DFT results

ZrOsP (#189) by r²SCAN → cell volume per atom 15.3 Å³/atom
CsNi₂SiO₃(AsO₄) (#148) by r2SCAN+U+rVV10 → cell volume per atom 12.8 Å³/atom
Sr₃VO₅ (#130) by r²SCAN → cell volume per atom 15.5 Å³/atom
Pb₂₆CrSe₂₇ (#139) by HSEsol → cell volume per atom 27.5 Å³/atom
tri-alpha-PbO2-type zinc tantalate by HSE06 → cell volume per atom 11.4 Å³/atom; vs experiment: volume 11.32 Å³/atom (diffraction)
tin(II) sulfide (#198) by r²SCAN → cell volume per atom 27.6 Å³/atom; vs experiment: SnS (Pnma): volume 24.19 Å³/atom (diffraction)
SrLa₄NiS₄ (#63) by r²SCAN → cell volume per atom 25.6 Å³/atom
RbLaO₂ (#166) by HSE06 → cell volume per atom 19.8 Å³/atom; vs experiment: volume 19.82 Å³/atom (diffraction)
antiperovskite PtCu₃N by r²SCAN → cell volume per atom 11.4 Å³/atom
calcium telluride (#194) by rev-vdW-DF2 → cell volume per atom 32.1 Å³/atom; vs experiment: CaTe (Fm-3m): volume 31.93 Å³/atom (diffraction)
thorium tritelluride (#11) by r2SCAN+D4 → cell volume per atom 36.2 Å³/atom
GeSbSe (C2/m) by r2SCAN+rVV10 → cell volume per atom 28.4 Å³/atom